Computed values

HSE06+D3 predicts that Bi2Se3 (dibismuth triselenide) (#166) has a computed minimum vertical gap between the valence and conduction bands of 0.58 eV, a mass density of 7.98 g cm⁻³ and an E_compound − E_competing phases of -63 meV per atom. When Bi2Se3 (R-3m) is measured, the band gap is 0.35 eV (rhombohedral alpha) and the density is 7.5 g/cm³ (hexagonal, 298 K).

HSE predicts that wurtzite BeO (P63mc) has a computed minimum vertical gap between the valence and conduction bands of 9.57 eV. In experiments on BeO (P63mc), the band gap is 10.6 eV.

HSE predicts that K3V5O14 (potassium pentavanadate) (#2) has a computed minimum vertical gap between the valence and conduction bands of 3.71 eV.

HSEsol predicts that GdBiFe2O6 (Pmn21) has a computed minimum vertical gap between the valence and conduction bands of 3.18 eV, a computed SOC-corrected band gap of 2.97 eV, a mass density of 8.35 g cm⁻³ and an E_compound − E_competing phases of 24 meV per atom. Experimentally, GdBiFe2O6 (alloy, Pnma) has a band gap of 1.8 eV (UV-vis absorption).

HSE predicts that Al2 Ga1 Sb3 (#9) has a computed minimum vertical gap between the valence and conduction bands of 1.58 eV and a computed SOC-corrected band gap of 1.36 eV.

PBE0 predicts that F7 O1 P1 (#6) has a computed minimum vertical gap between the valence and conduction bands of 7.41 eV, a mass density of 1.64 g cm⁻³ and an E_compound − E_competing phases of 30 meV per atom.

HSE predicts that Ge4 K10 S14 Se3 Zn4 (#44) has a computed minimum vertical gap between the valence and conduction bands of 2.96 eV, a mass density of 2.76 g cm⁻³ and an E_compound − E_competing phases of 0 meV per atom.

HSE gives Ge1 In4 Li12 Na4 Te12 (#197) a computed minimum vertical gap between the valence and conduction bands of 2.06 eV and a mass density of 4.34 g cm⁻³.

HSE gives YN (yttrium(III) nitride) (#216) a computed minimum vertical gap between the valence and conduction bands of 3.26 eV, a computed SOC-corrected band gap of 3.03 eV, a mass density of 4.71 g cm⁻³ and an E_compound − E_competing phases of 287 meV per atom. Measurements on YN (Fm-3m) find a smallest direct gap of 1.45 eV (powder, optical absorption edge), a band gap of 1.5 eV and a density of 5.89 g/cm³ (X-ray density).

HSE gives Al4 Mg1 P6 Si1 (#113) a computed minimum vertical gap between the valence and conduction bands of 2.21 eV.

HSE predicts that Na3ScF6 (sodium hexafluoroscandate) (#206) has a computed minimum vertical gap between the valence and conduction bands of 8.82 eV, a mass density of 2.68 g cm⁻³ and an E_compound − E_competing phases of -19 meV per atom. In the lab, Na3ScF6 (β, P21/c) shows a density of 2.87 g/cm³ (X-ray density, X-ray diffraction).

HSE gives Cd3 Te4 Tl2 (#62) a computed minimum vertical gap between the valence and conduction bands of 1.77 eV.